* TiSi (Pm-3m), at 1.5 GPa: DFT-PBEsol lattice constant a 3.067 Å, density ρ 4.370 g/cm3, average distance from each atom to its closest neighbor 2.656 Å, mean distance between the titanium site and the 8 closest atoms 2.656 Å; vs experiment: TiSi (FeB type, Pnma) at ambient pressure: density = 4.34 g/cm³
* InCu7O4 (R-3m): DFT-PBE lattice constant a 6.238 Å, c 15.55 Å, density ρ 5.929 g/cm3, average distance from each atom to its closest neighbor 1.914 Å, smallest first-neighbour distance of copper 1.809 Å, distance from copper to the furthest atom in its first coordination sphere 1.925 Å
* W3Mo (R-3m), under biaxial strain of +2% in the (0001) plane: DFT (r2SCAN) lattice constant a 9.140 Å, c 2.703 Å, density ρ 16.50 g/cm3, average distance from each atom to its closest neighbor 2.703 Å, smallest first-neighbour distance of tungsten 2.703 Å, distance from tungsten to the furthest atom in its first coordination sphere 2.788 Å
* NaLiFe2F6 (Amm2), uniaxially strained by -0.5% along [100]: DFT-PBEsol lattice constant a 7.363 Å, unit-cell edge length b 2.837 Å, c 10.19 Å, density ρ 3.986 g/cm3, average distance from each atom to its closest neighbor 2.070 Å, smallest first-neighbour distance of fluorine 2.025 Å
* Zn4GeSiO8 (I-4): DFT (r2SCAN) lattice constant a 7.075 Å, c 6.568 Å, density ρ 4.952 g/cm3, average distance from each atom to its closest neighbor 1.774 Å
* demicheleite-(Cl) (BiSCl) (Pnma): PBE+D3(BJ) lattice constant a 7.779 Å, unit-cell edge length b 3.987 Å, c 9.780 Å, density ρ 6.054 g/cm3, average distance from each atom to its closest neighbor 2.730 Å, smallest first-neighbour distance of sulfur 2.634 Å; vs experiment: a = 7.75, b = 3.994, c = 9.976 Å (powder X-ray diffraction, on the paper's own axes), density = 6.04 g/cm³ (298 K, X-ray)
* chalcopyrite CuInSe2, under biaxial strain of +0.5% in the (110) plane: DFT-PBE lattice constant a 5.875 Å, c 11.88 Å, density ρ 5.449 g/cm3, average distance from each atom to its closest neighbor 2.504 Å, smallest first-neighbour distance of indium 2.660 Å, distance from indium to the furthest atom in its first coordination sphere 2.664 Å; vs experiment: unstrained CuInSe2 (I-42d): density = 5.75 g/cm³; unstrained CuInSe2 (chalcopyrite, I-42d): a = 5.789, c = 11.612 Å (298 K)
* Pb2TeS (Fmmm), at p = 4 GPa: DFT-PBEsol lattice constant a 7.470 Å, unit-cell edge length b 10.74 Å, c 10.12 Å, density ρ 9.387 g/cm3, average distance from each atom to its closest neighbor 3.008 Å, average distance from the Pb site to its first coordination shell 3.250 Å
* In3GaTe4 (I422), under biaxial strain of +1.5% in the (001) plane: DFT (LDA) lattice constant a 8.208 Å, c 6.880 Å, density ρ 6.624 g/cm3, average distance from each atom to its closest neighbor 2.966 Å, smallest first-neighbour distance of tellurium 2.807 Å, distance from tellurium to the furthest atom in its first coordination sphere 2.807 Å
* LaScAl2O6 (I-42m): DFT-PBEsol lattice constant a 5.211 Å, c 7.439 Å, density ρ 5.488 g/cm3, average distance from each atom to its closest neighbor 1.971 Å
* FeCoGeSi (P21), under biaxial strain of +0.5% in the (001) plane: DFT-PBE lattice constant a 4.567 Å, unit-cell edge length b 4.567 Å, c 4.554 Å, density ρ 7.534 g/cm3, average distance from each atom to its closest neighbor 2.333 Å, smallest first-neighbour distance of silicon 2.315 Å
* HfZr3O8 (P-4m2): DFT-PBE lattice constant a 3.616 Å, c 10.54 Å, density ρ 6.986 g/cm3, average distance from each atom to its closest neighbor 2.076 Å